First-principles data

crystal & symmetry & system & theory & remark & result & experiment \\
\hline
MoY$_2$O$_5$ & P$\bar{1}$, no. 2 & - & DFT-r2SCAN & - & enthalpy of formation -3.26 eV/atom & - \\
HfInBiSe & Cm & no spin & r2SCAN+rVV10 & - & atomic volume 25.0 Å3/atom & - \\
RhSc$_2$O$_5$ & C2/m, no. 12 & - & DFT-r2SCAN & the magnetic order is undecided & max. atomic moment 0.51 μ_B; magnetic polarization J 0.11 T; Fermi-level spin polarization magnitude 100 %; energy advantage of parallel spin alignment over the best alternative arrangement 1 meV per magnetic atom & - \\
Be$_{32}$Co$_3$Fe$_{12}$Nb & I$\bar{4}$m2, no. 119 & - & DFT-r2SCAN & - & net magnetization 0.66 Bohr magnetons per atom & - \\
Ti$_7$Rb$_6$Te$_{14}$ & P$\bar{3}$, no. 147 & - & r2SCAN+DMFT at 600 K with a fixed double counting, paramagnetic & - & band gap of the paramagnetic state from DMFT 0.0 eV; largest instantaneous local magnetic moment along one axis from DMFT 1.60 μ_B; largest persistent on-site moment along one axis in the paramagnetic DMFT solution 0.70 μ_B & - \\
Al$_2$NiCl$_8$ & C2/c, no. 15 & - & r2SCAN+U+rVV10 & - & ρ$_{calc}$ 2.45 g/cm³; decomposition energy (negative if stable) 33 meV per atom & - \\
MnSrF$_6$ & R$\bar{3}$, no. 148 & - & DFT-r2SCAN & the magnetic order is undecided & net magnetization 0.38 Bohr magnetons per atom & - \\
cubic BaSnO3 & Pm-3m & - & DFT-r2SCAN & - & atomic volume 14.1 Å3/atom & volume 13.87 Å³/atom (diffraction) \\
Mn$_2$VTi$_3$C & P4/mmm, no. 123 & - & DFT-r2SCAN & - & atomic volume 13.6 Å3/atom & - \\
Mn$_4$SrRb$_2$P$_4$ & R$\bar{3}$m, no. 166 & - & r2SCAN+rVV10 & - & ρ$_{calc}$ 3.48 g/cm³; decomposition energy (negative if stable) 94 meV per atom; cohesive energy per atom 3.60 eV/atom; DOS(E$_F$) 0.22 per eV per atom & - \\
SbI$_2$Cl & P$\bar{1}$, no. 2 & - & r2SCAN+rVV10 & - & bulk elastic modulus 9 GPa & - \\
Ru$_3$Ca$_4$SbO$_{14}$ & R$\bar{3}$m, no. 166 & - & DFT-r2SCAN & - & bulk elastic modulus 166 GPa & - \\
CoSbF$_6$ & P$\bar{1}$, no. 2 & - & r2SCAN+U+rVV10 & - & calculated minimum direct band gap 3.85 eV & - \\
CsPbVSe4 & P212121 & - & r2SCAN+rVV10 & - & ρ$_{calc}$ 5.23 g/cm³; decomposition energy (negative if stable) 2 meV per atom; cohesive energy per atom 3.73 eV/atom & - \\
NiCoScF7 & P21/c & - & r2SCAN+U & - & enthalpy of formation -3.07 eV/atom & - \\
MoIrO$_5$ & P2$_1$/c, no. 14 & - & r2SCAN+rVV10 & - & ρ$_{calc}$ 7.76 g/cm³; decomposition energy (negative if stable) 50 meV per atom; cohesive energy per atom 5.55 eV/atom; DOS(E$_F$) 0.29 per eV per atom & - \\
MgGa2TiO6 & P-3m1 & - & DFT-r2SCAN & - & net magnetization 0.00 Bohr magnetons per atom & - \\
Mn$_2$SiO$_4$ & Fddd, no. 70 & - & DFT-HSE06 & - & enthalpy of formation -2.38 eV/atom & Mn2SiO4 (Pnma): formation enthalpy -1730.5 kJ/mol, or -2.5622 eV/atom (298 K) \\
spinel Cr$_4$FeCuS$_8$ & - & - & DFT-r2SCAN & - & ρ$_{calc}$ 3.99 g/cm³; decomposition energy (negative if stable) -20 meV per atom; cohesive energy per atom 4.24 eV/atom & - \\
GaBiBa$_2$O$_6$ & Fm$\bar{3}$m, no. 225 & - & DFT-HSE06 & - & calculated minimum direct band gap 0.31 eV & - \\
NaC$_4$O$_3$N$_2$H$_4$Br & C2/c, no. 15 & - & diffusion Monte Carlo on cohesion (with LDA's fixed nodes, against r2SCAN) & - & DMC correction to the cohesive energy 0.03 eV/atom & - \\
GaPd & Pm$\bar{3}$m, no. 221 & - & DFT-r2SCAN & - & atomic volume 14.6 Å3/atom & GaPd (P213): volume 14.68 Å³/atom (295 K, diffraction) \\
CaCl$_2$ & Fm$\bar{3}$m, no. 225 & - & r2SCANh & - & calculated minimum direct band gap 6.15 eV; ρ$_{calc}$ 2.45 g/cm³; decomposition energy (negative if stable) 44 meV per atom & CaCl2 (Pnnm): band gap 10.5 eV (single crystal, XPS and quantum yield), density 2.22 g/cm³ (298 K) \\
LiErO2 & I41/amd & - & DFT-r2SCAN & - & atomic volume 12.2 Å3/atom & volume 12.53 Å³/atom (diffraction) \\
Nb$_2$TiO$_4$ & Amm2, no. 38 & - & r2SCAN+U & - & net magnetization 0.00 Bohr magnetons per atom & - \\
VInO$_4$ & Cmmm, no. 65 & - & DFT-r2SCAN & - & electronic part of the relative permittivity at the r²SCAN level 7.57 & - \\
BiCu3O4 & P21/c & - & r2SCAN+rVV10 & - & max. atomic moment 0.52 μ_B; magnetic polarization J 0.00 T; energy advantage of parallel spin alignment over the best alternative arrangement -51 meV per magnetic atom & - \\
Ni$_6$O$_5$F$_2$ & R$\bar{3}$m, no. 166 & transition: Néel & HSE06 fit to orders, Monte Carlo & from a model that lacks a coupling along its rows & Néel temperature from HSE06 energy mapping 276 K & - \\
MoNb$_2$Ba$_2$KO$_9$ & P$\bar{3}$m1, no. 164 & - & DFT-r2SCAN & - & max. atomic moment 1.31 μ_B; magnetic polarization J 0.00 T; energy advantage of parallel spin alignment over the best alternative arrangement -182 meV per magnetic atom & - \\
AlNaTe$_2$ & I222, no. 23 & - & DFT-HSE06 & - & calculated minimum direct band gap 2.81 eV; calculated electronic band gap E$_g$ with SOC included 2.79 eV & - \\
CoO & Pm$\bar{3}$n, no. 223 & - & r2SCAN+U & - & enthalpy of formation -1.13 eV/atom & CoO (Fm-3m): formation enthalpy -56.9 kcal/mol (298 K) \\
RhNdPbNaO$_6$ & P2$_1$, no. 4 & - & DFT-r2SCAN & 4f moments left out & max. atomic moment 0.59 μ_B; magnetic polarization J 0.00 T; Fermi-level spin polarization magnitude 0.00 %; energy advantage of parallel spin alignment over the best alternative arrangement -4.1 meV per magnetic atom & - \\